## wurtzite cadmium telluride (10-10), slab thickness = 4.0 Å
DFT-PBE results
ionization potential: 5.37 eV
measured: CdTe (F-43m): ionisation energy = 5.9 eV (sum of gap and electron affinity)

## rhombohedral bismuth(III) selenide, nanosheet, 2 monolayers
DFT (LDA) results
calculated band gap: 0.50 eV
measured: Bi2Se3 (tetradymite-type, 6 quintuple layers, R-3m): optical gap = 0.5 eV (few layers, film, 6 layers, optical absorption)

## ordered GaTe0.5Se0.5 [Cm]
HSE06@PBE results
calculated band gap: 1.27 eV
measured: GaTe0.5Se0.5 (alloy, monoclinic, C2/m): band gap = 1.8 eV (nanostructure, photoluminescence)

## NbSbI [P-6m2], Te_I, 25% Te-doped
DFT (LDA) results
density of states within about 0.4 eV of the Fermi level: 0.602 states/eV per atom

## CrB-type nickel monoboride, neutral H_i, B-rich limit, 24-atom supercell
PET-MAD-S 1.6 (machine-learned potential) results
defect formation energy: 1.48 eV

## 4H-SiC [P63mc], (10-10) surface, 8.0 Å film, hydrogen-capped
PBE+D3 results
calculated smallest direct gap: 2.751 eV
measured: bulk SiC (cubic, F-43m): smallest direct gap = 6.0 eV (300 K)

## hcp cadmium (0001), slab thickness = 13.2 Å
DFT-r2SCAN results
remark: doubtful: it includes the strain energy of another functional's geometry
surface energy: 0.23 J/m²
measured: Cd (phase not stated): mean surface energy = 0.67 J/m² (573 K)

## zinc silicon nitride (ZnSiN2) [R-3m]
DFT (LDA) results
remark: doubtful: it includes the strain energy of another functional's geometry
energy of formation: -0.92 eV per atom

## W3S4Se2 [Cm], neutral V_S (site 3 of 4), 27-atom supercell, elemental reference states
DFT (LDA) results
remark: doubtful: it includes the strain energy of another functional's geometry
defect formation energy: 3.74 eV

## In3NPAs [P3m1], neutral P_N, 24-atom supercell, elemental reference states
DFT-PBE results
defect formation energy: -1.60 eV

## Nb4CN2 (100) [I-4m2], slab thickness = 4.4 Å
DFT-PBEsol results
surface energy: 1.86 J/m²

## Cd3SSe2 [P3m1], Br_Se (site 1 of 4), 8.33% Br-doped
DFT-r2SCAN results
calculated widest gap near the Fermi level: 0.921 eV
calculated gap between filled and empty levels: 0.000 eV